- BaSrTi$_2$O$_6$ (BST50) in No. 99, +0.8% biaxial strain in the (001) plane: GGA-PBEsol unit-cell edge length a 3.960 Å, lattice parameter c 7.862 Å, D$_{calc}$ 5.612 g/cm3, ⟨d$_{NN}$⟩ 2.097 Å, minimum first-shell distance around Ti 1.858 Å, maximum first-shell Ti–neighbour separation r$_{max}$ 2.093 Å
- TiAuAg in No. 107, on the lattice of ScAuAg: optB86b-vdW+SOC total magnetic moment per atom 0.16 μB per atom
- Cu2CdSnSe4 in Pmm2: PET-OMat-S (machine-learned potential) minimum optical phonon frequency ω$_{min}$ at the Γ point (imaginary modes negative) 39.01 cm⁻¹
- Au3AgIn3Sb2 in C2221: OFR2 (remark: doubtful: it includes the strain energy of another functional's geometry) formation energy -0.12 eV per atom
- CsRbMgCrH6 in P3m1, spins alternating (0001) planes: HSEsol theoretical band gap 1.91 eV
- W$_5$Ir in No. 65: GGA-PBEsol formation energy 0.11 eV per atom
- Sr$_2$AgBi in No. 123, started as P4/mmm (form 1): N12 density of states within about 0.2 eV of the Fermi energy 0.464 states/eV per atom, average Fermi velocity 7.733 10⁵ m/s, stiffness matrix element C11 27.39 GPa, stiffness matrix element C12 39.94 GPa, stiffness matrix element C13 20.31 GPa, stiffness matrix element C33 55.47 GPa
- α-rhombohedral boron, +0.8% biaxial strain in the (11-20) plane: GGA-PBEsol cell volume per atom 7.2 A^3/atom; vs experiment: unstrained B (R-3m): volume = 7.32 Å³/atom (diffraction)
- Y$_3$PdIn$_5$ in No. 189, -1.5% uniaxial strain along [1-100]: HSE06 cell volume per atom 23.8 A^3/atom
- ZrW2S4Se2 in P-3m1: r2SCAN+rVV10 cell volume per atom 20.4 A^3/atom
- La$_3$Cu$_2$Zn$_4$ in No. 12: HSE06 theoretical band gap 0.00 eV
- B19 MoPt, +1% uniaxial strain along [100]: MS0 density of states within about 0.2 eV of the Fermi energy 0.611 states/eV per atom, average Fermi velocity 4.187 10⁵ m/s, E$_{strain}$ 2.494 meV atom⁻¹, uniaxial stress (tension positive) 5.361 GPa
- Ca2TeF2 in P-3m1, -0.5% biaxial strain in the (11-20) plane: MACE-MPA-0 (machine-learned potential) E$_{strain}$ 0.300 meV atom⁻¹, direction-averaged in-plane stress σ$_{ip}$ (positive for tension) -0.455 GPa
- LaBi (lanthanum bismuthide) in No. 123, on the lattice of LaSb: HSE06 (remark: doubtful) average Fermi velocity 2.718 10⁵ m/s
- VSn2S2Te2Se2 in C2/m: LDA density of states within about 0.2 eV of the Fermi energy 0.542 states/eV per atom, spin polarisation of the electronic states near the Fermi level 36.14 %, maximum local spin moment 0.986 Bohr magnetons
- Hg$_3$ZnSTe$_3$ in No. 160: GGA-PBEsol (remark: without LO-TO splitting) highest Γ-point phonon frequency 247 cm⁻¹
- sodium scandium ruthenium oxide Na2ScRuO6 in P4/mmm, P4/mmm-type order, 33% pairs of dissimilar atoms: GGA-PBEsol density of states within about 0.4 eV of the Fermi energy 0.607 states/eV per atom, spin polarisation of the electronic states near the Fermi level 9.39 %, maximum local spin moment 0.112 Bohr magnetons
- Au2HgSiS2Se2 in Fmm2: PBEsol+D3 theoretical band gap 0.00 eV
- Nb$_{11}$Ta in No. 65: vdW-DF3-opt2 cell volume per atom 17.8 A^3/atom
- Ni3GaC in Pm-3m: r2SCAN+rVV10 theoretical band gap 0.00 eV
- Sr2Mg2ZnGa3Si4 in Cm: GGA-PBEsol density of states within about 0.4 eV of the Fermi energy 0.255 states/eV per atom
- Al$_2$Ge$_2$O$_7$ in No. 15: r²SCAN formation energy -2.52 eV per atom
- KAsHf$_2$O$_6$ in No. 38, at 3 GPa: r²SCAN hole conductivity effective mass (directional harmonic mean) 1.851 mₑ
- LaRuIrAsP in No. 44: r²SCAN cell volume per atom 18.7 A^3/atom